tetragonal BeGaBO$_{4}$ (I$\bar{4}$) by a calculation of effective masses (r2SCAN on HSE06's structure, without spin-orbit coupling) => hole effective mass in the lightest direction 2.65 m_0, maximum eigenvalue of the hole effective-mass tensor 6.53 m_0, splitting between the top two valence bands at the VBM 0.81 eV, minimum CB to CB+1 separation ΔE$_{min}$ around the CBM 2.43 eV, minimum splitting between the top two valence bands near the VBM 0.34 eV
tetragonal Cu$_{3}$Ga$_{5}$As$_{2}$Se$_{6}$ (P$\bar{4}$2m) by a calculation of effective masses (r2SCAN on HSE06's structure, without spin-orbit coupling) => hole effective mass in the lightest direction 0.80 m_0, maximum eigenvalue of the hole effective-mass tensor 0.82 m_0, splitting between the top two valence bands at the VBM 0.00 eV, minimum CB to CB+1 separation ΔE$_{min}$ around the CBM 1.31 eV, minimum splitting between the top two valence bands near the VBM 0.00 eV, energy of the lowest opposite-spin conduction state above the conduction band minimum 0.00 eV
tetragonal Cd$_{4}$BeS$_{5}$ (I$\bar{4}$) by a calculation of effective masses (r2SCAN on HSE06's structure, without spin-orbit coupling) => hole effective mass in the lightest direction 0.98 m_0, maximum eigenvalue of the hole effective-mass tensor 1.09 m_0, splitting between the top two valence bands at the VBM 0.00 eV, minimum same-k energy spacing from the lowest conduction band to the next near the conduction band minimum in r²SCAN 2.78 eV, minimum splitting between the top two valence bands near the VBM 0.00 eV
rhombohedral SnP$_{2}$S$_{6}$ (R3) by a calculation of effective masses (r2SCAN on HSE06's structure, without spin-orbit coupling) => hole effective mass in the lightest direction 0.97 m_0, splitting between the top two valence bands at the VBM 0.09 eV, minimum CB to CB+1 separation ΔE$_{min}$ around the CBM 2.24 eV, minimum splitting between the top two valence bands near the VBM 0.04 eV, mean m* of the heavier charge carrier (r²SCAN) 1.46 m_0
chalcopyrite copper gallium sulfide by a calculation of effective masses (r2SCAN on HSE06's structure, without spin-orbit coupling) => hole effective mass in the lightest direction 0.75 m_0, maximum eigenvalue of the hole effective-mass tensor 1.16 m_0, splitting between the top two valence bands at the VBM 0.14 eV, minimum CB to CB+1 separation ΔE$_{min}$ around the CBM 1.10 eV, minimum splitting between the top two valence bands near the VBM 0.08 eV; vs experimental value: hole mass = 0.69 m_e (single crystal, Hall-effect analysis)
NaAlSnS4 (I-4) by r2SCAN meta-GGA => hole effective mass in the lightest direction 0.82 m_0, maximum eigenvalue of the hole effective-mass tensor 1.85 m_0, m*$_{DOS}$,h 1.28 m_0, splitting between the top two valence bands at the VBM 0.39 eV, minimum splitting between the top two valence bands near the VBM 0.31 eV, magnitude of the exchange splitting of the valence band edge 0.00 eV
rhombohedral SrZnSn$_{2}$O$_{6}$ (R3) by a calculation of effective masses (r2SCAN on HSE06's structure, without spin-orbit coupling) => hole effective mass in the lightest direction 3.65 m_0, splitting between the top two valence bands at the VBM 0.02 eV, minimum CB to CB+1 separation ΔE$_{min}$ around the CBM 3.61 eV, minimum splitting between the top two valence bands near the VBM 0.00 eV
tetragonal Zn$_{3}$SiAs$_{2}$Se$_{2}$ (P$\bar{4}$m2) by a calculation of effective masses (r2SCAN on HSE06's structure, without spin-orbit coupling) => hole effective mass in the lightest direction 0.46 m_0, maximum eigenvalue of the hole effective-mass tensor 0.91 m_0, splitting between the top two valence bands at the VBM 0.00 eV, minimum CB to CB+1 separation ΔE$_{min}$ around the CBM 0.09 eV, minimum splitting between the top two valence bands near the VBM 0.00 eV, mean m* of the heavier charge carrier (r²SCAN) 0.55 m_0
orthorhombic LiSrAs (Pnma) by a calculation of effective masses (r2SCAN on HSE06's structure, without spin-orbit coupling) => hole effective mass in the lightest direction 0.29 m_0, maximum eigenvalue of the hole effective-mass tensor 0.99 m_0, splitting between the top two valence bands at the VBM 0.10 eV, minimum CB to CB+1 separation ΔE$_{min}$ around the CBM 0.39 eV, minimum splitting between the top two valence bands near the VBM 0.03 eV, mean m* of the heavier charge carrier (r²SCAN) 0.51 m_0
rhombohedral LiSi$_{6}$S (R$\bar{3}$m) by r2SCAN+rVV10 => hole effective mass in the lightest direction 0.30 m_0, maximum eigenvalue of the hole effective-mass tensor 1.43 m_0, m*$_{DOS}$,h 0.94 m_0, splitting between the top two valence bands at the VBM 0.00 eV, minimum splitting between the top two valence bands near the VBM 0.00 eV, magnitude of the exchange splitting of the valence band edge 0.00 eV
calcite-type gallium borate (R$\bar{3}$c) by a calculation of effective masses (r2SCAN on HSE06's structure, without spin-orbit coupling) => hole effective mass in the lightest direction 2.02 m_0, maximum eigenvalue of the hole effective-mass tensor 3.71 m_0, splitting between the top two valence bands at the VBM 0.26 eV, minimum CB to CB+1 separation ΔE$_{min}$ around the CBM 2.24 eV, minimum splitting between the top two valence bands near the VBM 0.00 eV
monoclinic Zr$_{2}$TiSnO$_{8}$ (P2) by a calculation of effective masses (r2SCAN on HSE06's structure, without spin-orbit coupling) => hole effective mass in the lightest direction 2.48 m_0, maximum eigenvalue of the hole effective-mass tensor 4.65 m_0, splitting between the top two valence bands at the VBM 0.17 eV, minimum CB to CB+1 separation ΔE$_{min}$ around the CBM 0.46 eV, minimum splitting between the top two valence bands near the VBM 0.09 eV
Cd3S2Br2 (R-3m) by a calculation of effective masses (r2SCAN on HSE06+D3's structure, without spin-orbit coupling) => hole effective mass in the lightest direction 0.89 m_0, maximum eigenvalue of the hole effective-mass tensor 13.56 m_0, splitting between the top two valence bands at the VBM 0.00 eV, minimum CB to CB+1 separation ΔE$_{min}$ around the CBM 1.72 eV, minimum splitting between the top two valence bands near the VBM 0.00 eV
wurtzite beryllium sulfide by a calculation of effective masses (r2SCAN on HSE06's structure, without spin-orbit coupling) => hole effective mass in the lightest direction 0.84 m_0, maximum eigenvalue of the hole effective-mass tensor 1.35 m_0, splitting between the top two valence bands at the VBM 0.00 eV, minimum same-k energy spacing from the lowest conduction band to the next near the conduction band minimum in r²SCAN 4.19 eV, minimum splitting between the top two valence bands near the VBM 0.00 eV
CuInSi2As4 (I-4) by a calculation of effective masses (r2SCAN on HSE06's structure, without spin-orbit coupling) => hole effective mass in the lightest direction 0.30 m_0, maximum eigenvalue of the hole effective-mass tensor 0.49 m_0, splitting between the top two valence bands at the VBM 0.16 eV, minimum CB to CB+1 separation ΔE$_{min}$ around the CBM 0.21 eV, minimum splitting between the top two valence bands near the VBM 0.09 eV, mean m* of the heavier charge carrier (r²SCAN) 0.41 m_0
orthorhombic rubidium hydride (Cmcm) by a calculation of effective masses (r2SCAN on HSE06's structure, without spin-orbit coupling) => hole effective mass in the lightest direction 0.93 m_0, maximum eigenvalue of the hole effective-mass tensor 6.87 m_0, splitting between the top two valence bands at the VBM 0.52 eV, minimum CB to CB+1 separation ΔE$_{min}$ around the CBM 0.00 eV, minimum splitting between the top two valence bands near the VBM 0.35 eV